Calculated properties

In the lab, Lu2Si2O7 (C2/m) shows a density of 6.23 g/cm³ (thortveitite type, monoclinic) and a = 6.762, b = 8.835, c = 4.711 Å (293 K, X-ray diffraction, on the paper's own axes). When β-Lu2Si2O7 is calculated with PBEsol, the D_calc is 6.226 g/cm^3, the mean nearest-neighbour (NN) spacing is 1.739 Å, the length of lattice vector a is 6.746 Å, the lattice parameter b is 8.836 Å, the unit-cell parameter c is 4.741 Å and the cell angle beta (conventional cell) is 102.0 °.
We ran PBEsol on TaW2 in I4/mmm, #139 and found that its D_calc is 18.69 g/cm^3, its mean nearest-neighbour (NN) spacing is 2.744 Å, its length of lattice vector a is 3.184 Å, its unit-cell parameter c is 9.618 Å and its avg. NN distance at the W site (10 neighbors) is 2.839 Å.
We ran PBEsol on HfTa2C3 in P-3m1, #164 and found that its D_calc is 14.09 g/cm^3, its mean nearest-neighbour (NN) spacing is 2.237 Å, its length of lattice vector a is 3.175 Å, its unit-cell parameter c is 7.779 Å and its avg. NN distance at the Hf site (6 neighbors) is 2.282 Å.
When TiGa3 (I4/mmm) is measured, a = 3.789, c = 8.734 Å (D022). We ran PBEsol on D022-TiGa3 in I4/mmm and found that its D_calc is 7.014 g/cm^3, its mean nearest-neighbour (NN) spacing is 2.648 Å, its length of lattice vector a is 3.745 Å, its unit-cell parameter c is 8.677 Å and its avg. NN distance at the Ga site (12 neighbors) is 2.793 Å.
We ran PBEsol on Zr2VB6 in R-3m, #166 and found that its D_calc is 5.882 g/cm^3, its mean nearest-neighbour (NN) spacing is 1.991 Å, its length of lattice vector a is 5.360 Å, its unit-cell parameter c is 10.15 Å, its average distance from Zr to its 12 nearest neighbors is 2.464 Å and its average distance from V to its 12 nearest neighbors is 2.455 Å.
Experiment gives unstrained AlSb (F-43m) a density of 4.26 g/cm³ (300 K). When AlSb (-1.5% axial strain in the [001] direction) is calculated with PBEsol, the D_calc is 4.257 g/cm^3, the mean nearest-neighbour (NN) spacing is 2.661 Å, the shortest center-to-vertex distance in the Al coordination polyhedron is 2.661 Å, the d_max from Al to its first coordination shell is 2.661 Å and the ⟨ε⊥⟩ is 0.509 %.
Experimentally, YCo2Si2 (I4/mmm) has a = 3.888, c = 9.734 Å (powder, X-ray diffraction). We ran PBEsol on YCo2Si2 in I4/mmm, #139 and found that its D_calc is 6.148 g/cm^3, its mean nearest-neighbour (NN) spacing is 2.394 Å, its length of lattice vector a is 3.833 Å, its unit-cell parameter c is 9.671 Å and its avg. NN distance at the Y site (16 neighbors) is 3.033 Å.
When AgSb in P-6m2, #187 is calculated with PBEsol, the D_calc is 8.632 g/cm^3, the mean nearest-neighbour (NN) spacing is 2.981 Å, the length of lattice vector a is 3.355 Å, the unit-cell parameter c is 4.531 Å and the avg. NN distance at the Sb site (12 neighbors) is 3.168 Å.
When ordered MgTe0.5Se0.5 in Cm, #8 is calculated with PBEsol, the D_calc is 3.583 g/cm^3, the mean nearest-neighbour (NN) spacing is 2.632 Å, the length of lattice vector a is 16.08 Å, the lattice parameter b is 4.403 Å, the unit-cell parameter c is 7.577 Å and the cell angle beta (conventional cell) is 118.1 °.
In the lab, CaGe (Cmcm) shows a = 4.57, b = 10.832, c = 3.998 Å (single crystal, 200 K, single-crystal X-ray diffraction, on the paper's own axes). When CaGe in Cmcm is calculated with PBEsol, the D_calc is 3.897 g/cm^3, the mean nearest-neighbour (NN) spacing is 2.823 Å, the length of lattice vector a is 4.492 Å, the lattice parameter b is 10.74 Å, the unit-cell parameter c is 3.980 Å and the avg. NN distance at the Ge site (2 neighbors) is 2.573 Å.
When half-Heusler ZrNiGe in F-43m, #216 is calculated with PBEsol, the D_calc is 7.495 g/cm^3, the mean nearest-neighbour (NN) spacing is 2.521 Å, the length of lattice vector a is 5.821 Å and the avg. NN distance at the Zr site (4 neighbors) is 2.521 Å.
When ordered Hf0.5Zr0.5C in P4/mmm, #123 (SL with (m, n) = (1, 1)) is calculated with PBEsol, the D_calc is 9.778 g/cm^3, the mean nearest-neighbour (NN) spacing is 2.319 Å, the length of lattice vector a is 3.279 Å, the unit-cell parameter c is 4.638 Å, the average distance from Zr to its 6 nearest neighbors is 2.319 Å and the average distance from Hf to its 6 nearest neighbors is 2.319 Å.
We ran PBEsol on B2AlN3 in Imm2, #44 and found that its D_calc is 3.461 g/cm^3, its mean nearest-neighbour (NN) spacing is 1.614 Å, its length of lattice vector a is 2.716 Å, its lattice parameter b is 8.175 Å, its unit-cell parameter c is 3.916 Å and its avg. NN distance at the B site (4 neighbors) is 1.602 Å.
When ScAlN2 in P3m1 is calculated with PBEsol, the D_calc is 3.382 g/cm^3, the mean nearest-neighbour (NN) spacing is 1.952 Å, the length of lattice vector a is 3.305 Å, the unit-cell parameter c is 10.38 Å and the avg. NN distance at the Al site (4 neighbors) is 1.950 Å.
When SrCd3O4 in Pm-3m is calculated with PBEsol, the D_calc is 7.264 g/cm^3, the mean nearest-neighbour (NN) spacing is 2.408 Å, the length of lattice vector a is 4.817 Å, the average distance from Cd to its 6 nearest neighbors is 2.408 Å and the average distance from Sr to its 6 nearest neighbors is 2.408 Å.
When unstrained YAs (Fm-3m) is measured, the density is 5.59 g/cm³ (298 K). We ran PBEsol on rock-salt YAs (biaxially strained by -1.5% in the (001) plane) and found that its D_calc is 5.882 g/cm^3, its mean nearest-neighbour (NN) spacing is 2.831 Å, its shortest center-to-vertex distance in the Y coordination polyhedron is 2.831 Å, its d_max from Y to its first coordination shell is 2.885 Å and its lattice strain Δd/d0 of the (001) planes is 0.369 %.